Simulation summary

4H-Ag (P63/mmc) (+3% shear strain between [1-100] and [11-20]) was studied in DFT-r2SCAN, where its DOS within ~0.2 eV of E_F equals 0.265 states/eV per atom, its Fermi-surface average of v_F equals 14.42 10⁵ m/s, its strain-induced change in total energy equals 0.716 meV per atom and its shear stress equals 0.800 GPa.
MnScLi₂Se₄ (P2/m) was studied in DFT-r2SCAN, where its DOS within ~0.2 eV of E_F equals 0.228 states/eV per atom, its spin polarisation of the electronic states near the Fermi level equals 99.42 % and its max. atomic spin moment m_s equals 4.033 μ_B.
Ni3Si (Fm-3m) was studied in DFT-r2SCAN, where its DOS within ~0.2 eV of E_F equals 0.643 states/eV per atom and its Fermi-surface average of v_F equals 4.689 10⁵ m/s.
Within DFT-r2SCAN, Hf₃Ge₂ (P4/mbm) (-3.6% biaxial (001) strain at constant perpendicular cell length) is found to have a DOS within ~0.2 eV of E_F of 0.573 states/eV per atom, a strain-induced change in total energy of 59.08 meV per atom and an average in-plane normal stress (+ tensile, − compressive) of -15.22 GPa.
Within DFT-r2SCAN, In₂Te (Fmm2) (applied [100]–[010] shear of +1.8%) is found to have a DOS within ~0.2 eV of E_F of 0.285 states/eV per atom, a Fermi-surface average of v_F of 6.995 10⁵ m/s, a strain-induced change in total energy of 0.749 meV per atom and a shear stress of 0.398 GPa.
Sc₂LaSi₄ (Immm) ((001) biaxial strain, ε = -1.5%) was studied in DFT-PBEsol, where its DOS within ~0.2 eV of E_F equals 0.429 states/eV per atom, its strain-induced change in total energy equals 6.485 meV per atom and its average in-plane normal stress (+ tensile, − compressive) equals -3.660 GPa.
Co₆SiGe₃ (Cm) was studied in OFR2 (remark: doubtful: the average over energy may be far from the value at the Fermi level itself, and can even change the other way), where its DOS within ~0.2 eV of E_F equals 0.422 states/eV per atom.
Within HSE03, Cu₂YBaSi₂ (P3̄m1) is found to have a DOS within ~0.2 eV of E_F of 0.432 states/eV per atom.
Ga₂La (P6/mmm) (-1% uniaxial strain parallel to [11̄00]) was studied in DFT-HSE06, where its DOS within ~0.2 eV of E_F equals 0.398 states/eV per atom, its Fermi-surface average of v_F equals 6.260 10⁵ m/s, its strain-induced change in total energy equals 1.168 meV per atom and its σ (uniaxial, tension positive) equals -1.628 GPa.
Within optB88-vdW, Ti3SiGe (Cmcm) is found to have a DOS within ~0.2 eV of E_F of 0.891 states/eV per atom.
Co₂B (P6₃/mmc) was studied in r2SCAN-L, where its DOS within ~0.2 eV of E_F equals 0.709 states/eV per atom, its spin polarisation of the electronic states near the Fermi level equals -18.82 % and its max. atomic spin moment m_s equals 1.095 μ_B. Measurements on Co2B (I4/mcm) find an ordered moment of 0.764 μB (for Co, saturation magnetization).
BiMnNO (P4/nmm) (at 12 GPa) was studied in DFT-PBEsol, where its DOS within ~0.2 eV of E_F equals 0.565 states/eV per atom, its spin polarisation of the electronic states near the Fermi level equals -44.72 % and its max. atomic spin moment m_s equals 0.586 μ_B.
epsilon-Fe was studied in DFT-PBEsol, where its DOS within ~0.2 eV of E_F equals 1.167 states/eV per atom and its Fermi-surface average of v_F equals 3.709 10⁵ m/s.
PtCo₂FeN (P4/mmm) ((001) biaxial strain, ε = -1%) was studied in r2SCAN-L, where its DOS within ~0.2 eV of E_F equals 0.607 states/eV per atom, its spin polarisation of the electronic states near the Fermi level equals -58.24 % and its max. atomic spin moment m_s equals 2.736 μ_B.
CaPt2GaPb (P4/nmm) was studied in v2-sregTM, where its DOS within ~0.2 eV of E_F equals 0.501 states/eV per atom.
Within rMS-RPBEl, Nb8In (I4/mmm) is found to have a DOS within ~0.2 eV of E_F of 1.062 states/eV per atom.